Simulation summary

When Rb2ZnGeSe4 (space group I-42m, tetragonal) (-2% biaxial strain in the (100) plane) is calculated with DFT-PBEsol, the atomic volume is 27 Å³ per atom.
When Ga2TeSSe (space group Cc, monoclinic) is calculated with LC-ωPBE, the atomic volume is 28 Å³ per atom.
We ran GAM on GaHBr (space group Immm, orthorhombic) and found that its atomic volume is 30 Å³ per atom.
We ran DFT-PBEsol on ZnGa2SiN4 (space group I-42m, tetragonal) and found that its atomic volume is 11 Å³ per atom.
We ran BLYP on AlMo4 (space group I4/m, tetragonal) and found that its atomic volume is 16 Å³ per atom.
We ran r²SCAN+D3(BJ)+SOC on Zr3S3Se2Te (space group P3m1, trigonal) (-1.6% biaxial strain in the (0001) plane) and found that its atomic volume is 24 Å³ per atom.
When Cu2ZnSiS4 (space group Pc) (-1.5% biaxial strain in the (001) plane) is calculated with DFT (r2SCAN), the atomic volume is 18 Å³ per atom. Measurements on unstrained Cu2ZnSiS4 (Pmn21) find a volume of 18.26 Å³/atom (296 K, diffraction).
When Ca2NI (space group P63/mmc, hexagonal) (+3% biaxial strain in the (10-10) plane) is calculated with r²SCAN+D3(BJ)-ATM, the atomic volume is 23 Å³ per atom.
When La2Zn2GeSn (space group P-6m2, hexagonal) is calculated with DFT (r2SCAN), the atomic volume is 25 Å³ per atom.
We ran hybrid DFT (HSE06) on La2Rh2Au (space group P2/m, monoclinic) and found that its atomic volume is 23 Å³ per atom.
When NbNi2 (space group Fmmm) is calculated with PET-OMat-S (machine-learned potential), the atomic volume is 13 Å³ per atom.
We ran DFT (r2SCAN) on Ba2SnPbO6 (space group C2/m, monoclinic) (+2% uniaxial strain along [100]) and found that its atomic volume is 15 Å³ per atom.
We ran HSE06+D3(BJ) on Bi2S2ICl (space group Pm, monoclinic) and found that its atomic volume is 29 Å³ per atom.
When Mg2Cd3S5 (space group R3m, rhombohedral) (+1.5% biaxial strain in the (0001) plane) is calculated with DFT (r2SCAN), the atomic volume is 25 Å³ per atom.
When Lu2In3Ga3N8 (space group P3m1, trigonal) is calculated with hybrid DFT (HSE06), the atomic volume is 14 Å³ per atom.
We ran r²SCAN+D3(BJ) on strontium orthogermanate (space group Fddd, orthorhombic) and found that its atomic volume is 16 Å³ per atom.